First-principles data

Task: estimate the r2SCAN result for HfZr2TiO8 [P2, #3] (P2-type order, 75% pairs of dissimilar atoms).
Answer: formation enthalpy -3.7 eV atom⁻¹

Experimentally, unstrained Co0.5Pd0.5 (alloy, Fm-3m) has an ordered moment of 1.97 μB (for Co, magnetic diffuse neutron scattering).
Task: estimate the PBEsol result for CoPd [R-3m, #166] (+1.5% axial strain in the [0001] direction).
Answer: density of electronic states g(E) within roughly 0.2 eV on either side of the Fermi level 1.166 states/eV per atom, mean Fermi velocity ⟨vF⟩ 3.412 10⁵ m/s, spin polarization around the Fermi energy -73.77 % and largest local spin magnetic moment μ_spin 1.972 Bohr magnetons

Task: estimate the PET-OMAD-S (machine-learned potential) result for LiBi6Se8 [R-3, #148].
Answer: volume per atom 27 Å³ per atom

Task: estimate the HSE06@PBE result for CdSnO2 [Pm, #6].
Answer: calculated minimum direct band gap 1.246 eV

Task: estimate the Tersoff (force field) result for SiGe [P63mc, #186] (P63mc before relaxation).
Answer: volume per atom 21 Å³ per atom

Q: What does LDA give for Mg3ZnS4 [Pm-3m, #221]?
A: The calculated energy band gap is 0.0 eV.

Q: What does rev-vdW-DF2 give for NbWS2Te2 [P-6m2, #187]?
A: The density of electronic states g(E) within roughly 0.2 eV on either side of the Fermi level is 0.741 states/eV per atom.

Task: estimate the PBE result for calcium selenogallate [I-4, #82].
Answer: CBM effective mass 0.24 m0

Task: estimate the PET-OMat-S (machine-learned potential) result for Mn2HgPb [P4/mmm, #123] (remark: not the ground state).
Answer: formation enthalpy 0.4 eV atom⁻¹

Q: What does PBE give for Y2TaNbO8 [P2, #3] (pressure: 4 GPa)?
A: The volume per atom is 12 Å³ per atom.

Task: estimate the vdW-DF-cx result for ZnSnO2 [P4mm, #99] (pressure: 6 GPa) (remark: doubtful).
Answer: directionally averaged hole effective mass (harmonic mean) 0.446 m0

As measured, Li2CuO2 (Immm) has a formation enthalpy of -1.613 eV/atom (powder, 298 K, oxide melt drop solution calorimetry).
Task: estimate the LDA result for lithium cuprate [C2/m, #12].
Answer: formation enthalpy -1.5 eV atom⁻¹

Task: estimate the RPBE result for HfTiSi4 [F222, #22].
Answer: density of electronic states g(E) within roughly 0.2 eV on either side of the Fermi level 0.348 states/eV per atom

Task: estimate the Stillinger-Weber (force field) result for CdHgZnSe3 [P3m1, #156].
Answer: wavenumber of the lowest-lying optical phonon at the Brillouin zone centre (negative if imaginary) 43.34 cm⁻¹

Task: estimate the r2SCAN result for FeMnSbO6 [P42nm, #102].
Answer: magnetic moment per atom 0.9 Bohr magnetons per atom

Task: estimate the PBE result for rock-salt zinc oxide (shear strain of +1.5% between the [110] and [001] directions).
Answer: ΔE vs. the undeformed cell 0.579 meV per atom and σ_shear 1.224 GPa